MgCrO4 (Cmcm); HSE06; calculated direct band gap: 3.87 eV
tetragonal Ba₄Mn₂Ti₂O₁₁ (P4₂/mmc, tetragonal); HSE06; calculated direct band gap: 1.95 eV
NaFeSe2 (P3m1); r2SCAN; calculated direct band gap: 0.71 eV
tetragonal CdZn₂CrN₄ (I-4, tetragonal); HSE06; calculated direct band gap: 2.22 eV
hexagonal YMnO₃ (P6₃cm, hexagonal); HSE06; calculated direct band gap: 2.62 eV; vs observed: optical gap 1.28 eV (hexagonal, single crystal, 298 K, absorption edge)
ZnGa2Se4 (P-42c); HSE06; calculated direct band gap: 2.28 eV; density ρ: 5.04 g/cc; energy relative to the most stable decomposition products: -21 meV per atom; vs observed: ZnGa2Se4 (defect chalcopyrite, I-4): density 5.21 g/cm³ (structure uncertain); ZnGa2Se4 (defective stannite, I-42m): band gap 2.32 eV (single crystal, 298 K, optical absorption)
NiTe7O15 (P1); HSE06+D3; calculated direct band gap: 2.30 eV; density ρ: 5.72 g/cc; energy relative to the most stable decomposition products: 92 meV per atom
cubic Cu₃GaO₆ (Ia-3, cubic); r2SCAN; calculated direct band gap: 0.43 eV
Ga2Ge2O6(C2O6) (C2/c); r2SCAN+rVV10; calculated direct band gap: 4.03 eV
FeV3S4Cl4 (Cc); r2SCAN+D4; calculated direct band gap: 0.16 eV
rocksaline MgWN₂; HSE06; calculated direct band gap: 2.41 eV
trigonal SrGeIrO₆ (P312, trigonal); HSE06; calculated direct band gap: 1.85 eV
triclinic In₃O₅ (P1, triclinic); r2SCAN; calculated direct band gap: 0.77 eV
triclinic Te₂Se₂O₃ (P1, triclinic); r2SCAN+rVV10; calculated direct band gap: 1.37 eV
triclinic YZrAsS₅ (P-1, triclinic); r2SCAN+rVV10; calculated direct band gap: 1.63 eV
BaCaTc2O6 (R3); HSE06; calculated direct band gap: 2.76 eV
Co3B7O13I (R3c); r2SCAN+U; calculated direct band gap: 3.49 eV
Y2CoVN4 (C2/m); HSE06; calculated direct band gap: 0.90 eV; density ρ: 6.09 g/cc
monoclinic LiYTe₂ (P2/m, monoclinic); r2SCAN; calculated direct band gap: 1.62 eV
monoclinic NbO(PO₄) (Cc, monoclinic); HSE06; calculated direct band gap: 4.96 eV
orthorhombic NiFeAl₂S₅ (Pnma, orthorhombic); r2SCAN+rVV10; calculated direct band gap: 0.58 eV
Cs9SrW5TcO24 (P1); HSE06; calculated direct band gap: 4.09 eV; density ρ: 4.38 g/cc; energy relative to the most stable decomposition products: 13 meV per atom
hexagonal Y₃NiBS₇ (P6₃, hexagonal); HSE06; calculated direct band gap: 2.84 eV
orthorhombic CaSc₂O₄ (Pnma, orthorhombic); HSE06; calculated direct band gap: 5.25 eV; density ρ: 3.92 g/cc; energy relative to the most stable decomposition products: -7 meV per atom; vs observed: density 3.89 g/cm³
orthorhombic SnGe₃O₈ (Immm, orthorhombic); HSE06; calculated direct band gap: 3.28 eV
orthorhombic OsSbSe (Pbca, orthorhombic); r2SCAN+rVV10; calculated direct band gap: 1.02 eV
orthorhombic TlBaF₅ (Pnma, orthorhombic); HSE06; calculated direct band gap: 4.63 eV
rhombohedral Be₄BC₂ (R-3m, rhombohedral); HSE06; calculated direct band gap: 1.29 eV
rhombohedral AlRhO₃ (R3c, rhombohedral), non-spin-polarized; r2SCAN+U; calculated direct band gap: 2.20 eV
SrY2Te4 (C2/m); HSE06; calculated direct band gap: 1.87 eV; calculated fundamental gap including spin–orbit effects: 1.35 eV
Cs8In6Si7O26 (P1); r2SCANh; calculated direct band gap: 2.97 eV; density ρ: 4.95 g/cc; energy relative to the most stable decomposition products: 84 meV per atom
triclinic GaReI₆ (P-1, triclinic); r2SCAN+rVV10; calculated direct band gap: 1.09 eV